PET-OMat-S+D3(BJ) (machine-learned potential) gives Janus SnSSe [P3m1] a cell volume per atom of 24.3 Å³/atom.
HSE06 gives Hf2ZrTiO8 [P-42m, tetragonal] ((001) biaxial strain, ε_∥ = -1.5%, ε_⊥ = 0) a computed minimum direct energy gap of 5.287 eV.
PET-OMAD-S (machine-learned potential) predicts that Zr3Si3N8 [R3, rhombohedral] has a cell volume per atom of 11.6 Å³/atom.
PET-OMat-S (machine-learned potential) gives W3Mo5N8 [Cm] a cell volume per atom of 10.2 Å³/atom.
PBE+D3(BJ) gives a 2D form of ordered In0.5Ga0.5S (remark: doubtful: it includes the strain energy of another functional's geometry) a heat of formation of -0.57 eV per atom.
PBEsol predicts that high-temperature tetragonal niobyl phosphate (remark: doubtful) has a conduction-band effective mass of 1.64 mₑ.
PBE predicts that inverse spinel Co2SnO4 [Imma, orthorhombic] (remark: not the ground state) has a magnetization M of 0.86 Bohr magnetons per atom.
PET-MAD-S 1.6 (machine-learned potential) predicts that ZrTi2Nb2N5 [R3m, rhombohedral] (remark: without LO-TO splitting) has a top zone-centre optical mode of 557 cm^-1.
rev-vdW-DF2 predicts that vulcanite CuTe [Pmmn] has an electronic DOS in a window of about ±0.2 eV centered on the Fermi energy of 0.358 states/eV per atom, a mean Fermi velocity ⟨v_F⟩ of 7.103 10⁵ m/s, a G_Hill of 15.94 GPa, a modulus of elasticity (Hill average) of 40.41 GPa and a ν_H of 0.268.
PET-OMAD-S (machine-learned potential) gives CsAg2SbTe4 [I-42m, tetragonal] a heat of formation of -0.15 eV per atom.
Measurements on MnBi2Te4 (R-3m) find a = 4.334, c = 40.931 Å (room-temperature powder XRD). rev-vdW-DF2 gives MnBi2Te4 [R-3m, rhombohedral] a lattice parameter a of 4.317 Å, a lattice parameter c of 41.09 Å, a crystallographic density D_x of 7.386 g/cm^3 and a mean nearest-neighbor separation of 2.995 Å.
PBEsol predicts that CdCu3O4 [Pm] (+3.6% biaxial strain in the (001) plane) has a longest O bond length in the first coordination shell of 2.206 Å and an ε_⊥ (normal to the (001) plane) of -5.362 %.